First-principles data

Task: estimate the SOGGA result for zinc-blende ZnSe (F-43m).
Answer: volume 22 Å³ per atom
As measured, it has a volume of 22.55 Å³/atom (diffraction).

Q: What does GGA-PBEsol give for tetragonal Li4OBr2 (I4/mmm)?
A: The static ε_r is 12.

Q: What does HSE12+SOC give for trigonal ScZrSnN (P-3m1) (at the lattice parameters of ScTiSnN)?
A: The density of states within about 0.2 eV of the Fermi energy is 0.232 states/eV per atom.

Task: estimate the LDA result for tetragonal LiTaN2 (I-42d).
Answer: mean electronic dielectric constant ε_∞ 6.299, long-wavelength refractive index n_∞ averaged over polarisation directions 2.510 and refractive index difference n_e − n_o 0.290

Q: What does MS-PBEl give for hexagonal CoWN2 (P63mc) (remark: not the ground state)?
A: The magnetic moment is 0.7 Bohr magnetons per atom.

Q: What does GGA-PBEsol give for orthorhombic CaMgAl (Imma)?
A: The volume is 24 Å³ per atom.

Task: estimate the MACE-MPA-0 (machine-learned potential) result for B2 RhGa (remark: without LO-TO splitting).
Answer: top zone-centre optical mode 159 cm⁻¹

Q: What does SevenNet-0 (machine-learned potential) give for trigonal Th2NBiO (P3m1) (remark: without LO-TO splitting)?
A: The top zone-centre optical mode is 448 cm⁻¹.

Q: What does r²SCAN+D3(BJ) give for rhombohedral AlSe (R3m)?
A: The density is 3.539 g/cc, the mean NN distance is 2.442 Å, the a-axis length is 3.740 Å, the c-axis lattice parameter is 24.63 Å and the avg. NN distance at the Al site (4 neighbors) is 2.474 Å.

Task: estimate the HSE result for tetragonal Rh2PtAl3 (P4/mmm).
Answer: calculated electronic band gap 0.0 eV

Q: What does HSE give for tetragonal Sc3HgGa2 (P4/mmm)?
A: The frequency of the lowest Γ-point optical mode (negative values denote imaginary frequencies) is 69.16 cm⁻¹.

Task: estimate the r²SCAN result for monoclinic Pd4AuIn (C2/m).
Answer: distance from indium to the closest atom in its first coordination shell 2.806 Å and largest In–ligand distance in the first coordination shell 2.887 Å

Q: What does HSE give for cubic Cu7In (Fm-3m)?
A: The E_f is 0.0 eV per atom.

Task: estimate the PBEsol+D3(BJ) result for cubic BeCuP (F-43m).
Answer: B_0 138 GPa

Q: What does B1WC give for Si (Ia-3) (-1.6% biaxial strain in the (001) plane)?
A: The volume is 17 Å³ per atom.
Experiment gives unstrained Si (Ia-3) a volume of 18.26 Å³/atom (diffraction).

Task: estimate the r²SCAN+D3(BJ) result for monoclinic HfTe2Se (P21/m).
Answer: E_f -0.9 eV per atom

Q: What does GGA-PBEsol give for rhombohedral CaGa4P4S (R3m)?
A: The direction-averaged hole mass m_h (harmonic mean) is 0.288 m_e.

Task: estimate the GGA-PBEsol result for MgCu2S2Se (I-4m2).
Answer: E_f -0.5 eV per atom

Q: What does GFN1-xTB (tight binding) give for tetragonal Ga5PAs4 (I-4m2) (+0.8% (001) biaxial strain) (remark: without LO-TO splitting)?
A: The top zone-centre optical mode is 309 cm⁻¹.

Q: What does WC give for Cu3Au-type Pt3Sn (+1% (001) biaxial strain)?
A: The density of states within about 0.2 eV of the Fermi energy is 0.308 states/eV per atom and the average Fermi velocity is 3.103 10⁵ m/s.

Task: estimate the LDA result for Ga3Al4P3As4 (R3m) (on the lattice of In3Al4P3As4).
Answer: calculated lowest direct bandgap 0.573 eV

Q: What does HSE give for rhombohedral Cd5S4Se (R3m) (at 8 GPa)?
A: The calculated lowest direct bandgap is 1.920 eV.

Q: What does SOGGA give for monoclinic HgPb2ZnTe4 (C2/m)?
A: The density of states within about 0.2 eV of the Fermi energy is 0.318 states/eV per atom.

Task: estimate the HSE result for rhombohedral LaAlGa2O6 (R-3).
Answer: calculated lowest direct bandgap 5.619 eV